{"compound": "praseodymium gallium germanide (Pr3GaGe3)", "space_group": "#44", "method": "DFT (r2SCAN)", "formation energy from the elements [eV/atom]": -0.87}
{"compound": "LiMnVO4", "space_group": "Cmcm", "system": "temperature: 300, mass of: Li, mass: 63.5", "method": "Boltzmann equation in r²SCAN+U, with Li's mass set to 63.5", "mean relative phonon linewidth at 300 K (BTE, r2SCAN+U, one element's mass changed) [%]": 4.04, "coherence fraction κC/κL at 300 K (r2SCAN+U, BTE, one element's mass changed) [%]": 11.64, "relative contribution of four-phonon processes to the scattering of heat-carrying modes at 300 K, from the r²SCAN+U Boltzmann transport equation with the atomic mass of one element modified [%]": 11.6, "phonon MFP at 50% κL accumulation at 300 K from the r2SCAN+U BTE with the atomic mass of one element modified [nm]": 20.8}
{"compound": "copper magnesium indium sulfide (Cu2MgIn2S5)", "space_group": "#20", "method": "hybrid DFT (HSE06)", "total magnetic moment per atom [μB per atom]": 0.00}
{"compound": "cobalt palladium antimonide (CoPdSb2)", "space_group": "#164", "method": "r²SCAN+rVV10", "shear modulus of elasticity [GPa]": 54, "Young's modulus (Y) [GPa]": 141}
{"compound": "δ-AuSn", "space_group": "#194", "method": "rev-vdW-DF2", "formation energy from the elements [eV/atom]": -0.18, "experimental value": "formation enthalpy -31 kJ/mol (nickel arsenide structure)"}
{"compound": "CdInSbSe", "space_group": "#160", "method": "Boltzmann equation in r²SCAN+rVV10", "coherence fraction κC/(κP + κC) at 300 K from r2SCAN BTE calculations [%]": 1.29, "highest-to-lowest directional ratio of lattice thermal conductivity κl at 300 K obtained by solving the BTE with r2SCAN force constants": 1.07, "lattice thermal conductivity along the least conductive direction at 300 K (BTE, r2SCAN) [W m-1 K-1]": 5.63, "average relative linewidth ⟨Γ/ω⟩ at 300 K from the r2SCAN phonon Boltzmann equation [%]": 2.30, "average lattice thermal conductivity at 300 K (r2SCAN+rVV10) [W m-1 K-1]": 5.88}
{"compound": "lanthanum aluminum vanadium oxide (La2AlVO6)", "space_group": "#14", "method": "r²SCAN+U", "maximum magnetic moment on an individual atom [μ_B]": 1.48, "saturation magnetization [T]": 0.00, "FM stabilisation energy against the most favourable competing order [meV per magnetic atom]": -5}
{"compound": "In5Te6", "space_group": "C2/m", "system": "(10-1) surface", "method": "r²SCAN+rVV10", "workfunction [eV]": 4.70}
{"compound": "intermetallic Hg5Pb (1 2 1) surface", "space_group": "#59", "method": "r²SCAN+rVV10", "surface energy σ [J/m2]": 0.50}
{"compound": "tricalcium tungstate", "space_group": "#148", "method": "DFT (r2SCAN)", "total magnetic moment per atom [μB per atom]": 0.00}
{"compound": "CrSnAsO6", "space_group": "#163", "method": "r²SCAN+U", "formation energy from the elements [eV/atom]": -1.86}
{"compound": "TlAgS", "space_group": "Pnma", "method": "DFT (r2SCAN)", "average volume per atom [Å³/atom]": 24.3}
{"compound": "La2GeCl2", "space_group": "#166", "system": "temperature: 900, bands: hse06, carriers: holes, doping: 19", "method": "perturbation theory (r²SCAN)", "ion-clamped dielectric constant passed to AMSET": 10.1}
{"compound": "Ga4SnSb2Se (1 0 0) surface", "space_group": "#82", "method": "r²SCAN+rVV10", "surface energy σ [J/m2]": 0.72}
{"compound": "BaGa2As2O7", "space_group": "#62", "method": "DFT (r2SCAN)", "average volume per atom [Å³/atom]": 16.9}
{"compound": "chromium monosilicide", "space_group": "#198", "method": "DFT (r2SCAN)", "bulk modulus [GPa]": 159}
{"compound": "Hf5Si3N", "space_group": "#193", "method": "DFT (r2SCAN)", "average volume per atom [Å³/atom]": 16.1}
{"compound": "barium monoferrite", "space_group": "#36", "method": "r²SCAN+U", "phonon mean free path at 50% cumulative lattice thermal conductivity at 300 K (BTE, r2SCAN+U) [nm]": 39.7, "relative weight of four-phonon processes in the scattering of heat-conducting phonons at 300 K (r2SCAN+U Boltzmann transport) [%]": 8.2, "ratio of polycrystalline (50 nm grains) to single-crystal lattice thermal conductivity at 300 K in r2SCAN+U [%]": 61.8}
{"compound": "Cu2CdGeTeS3", "space_group": "#8", "system": "temperature: 300, mass of: Cd, mass: 65.4", "method": "Boltzmann equation in r²SCAN, with Cd's mass set to 65.4", "average lattice thermal conductivity at 300 K (BTE, r2SCAN) with the atomic mass of one element changed [W m-1 K-1]": 3.93, "largest principal value of the r2SCAN BTE lattice thermal conductivity tensor at 300 K with the mass of one element artificially altered [W m-1 K-1]": 4.07, "smallest principal component of the lattice thermal conductivity tensor at 300 K from the Boltzmann transport equation with r²SCAN and a modified mass for one element [W m-1 K-1]": 3.68, "ratio of κph along the most conductive direction to that along the least conductive at 300 K with one element assigned a different mass (Boltzmann transport, r²SCAN meta-GGA)": 1.11, "direction-averaged κL at 300 K without isotope scattering (r2SCAN phonon BTE, modified atomic mass for one element) [W m-1 K-1]": 3.96, "mean relative phonon linewidth at 300 K (BTE, r2SCAN, one element's mass changed) [%]": 3.38}
{"compound": "intermetallic Pu2Ga3Al", "space_group": "#194", "method": "DFT (r2SCAN)", "formation energy from the elements [eV/atom]": -0.53}
{"compound": "Ca5Al2Sb6", "space_group": "Pbam", "method": "hybrid DFT (HSE06)", "lattice thermal conductivity along the a axis at 300 K from the Boltzmann transport equation with HSE06 [W m-1 K-1]": 1.17, "HSE06 phonon thermal conductivity in the b direction at 300 K from Boltzmann transport theory [W m-1 K-1]": 1.06, "BTE-predicted c-direction phonon thermal conductivity κph at 300 K in HSE06 [W m-1 K-1]": 2.41, "MFP below which phonons contribute 50% of κ_lat at 300 K (HSE06, BTE) [nm]": 15.1, "mean lattice contribution to the thermal conductivity at 300 K with all elements monoisotopic (Boltzmann equation, HSE06) [W m-1 K-1]": 1.56, "4-phonon scattering normalised by total scattering for heat-transporting modes at 300 K (phonon Boltzmann equation, HSE06 hybrid DFT) [%]": 8.6, "experimental value": "thermal conductivity 1.5 W/(m K) (polycrystal, 305 K, less the electrons' part)"}
{"compound": "orthorhombic bismuth tantalate", "method": "HSE06, on the structure from r²SCANh, of the electrons alone, at long wavelengths", "HSE06 refractive index": 2.232, "optical birefringence from the HSE06 hybrid functional": 0.054}
{"compound": "strontium zirconium nitride (SrZrN2)", "space_group": "#129", "method": "r²SCAN+rVV10", "calculated band gap Eg [eV]": 1.67}
{"compound": "aragonite-type praseodymium borate", "method": "hybrid DFT (HSE06)", "remark": "4f levels left out", "calculated band gap Eg [eV]": 6.34}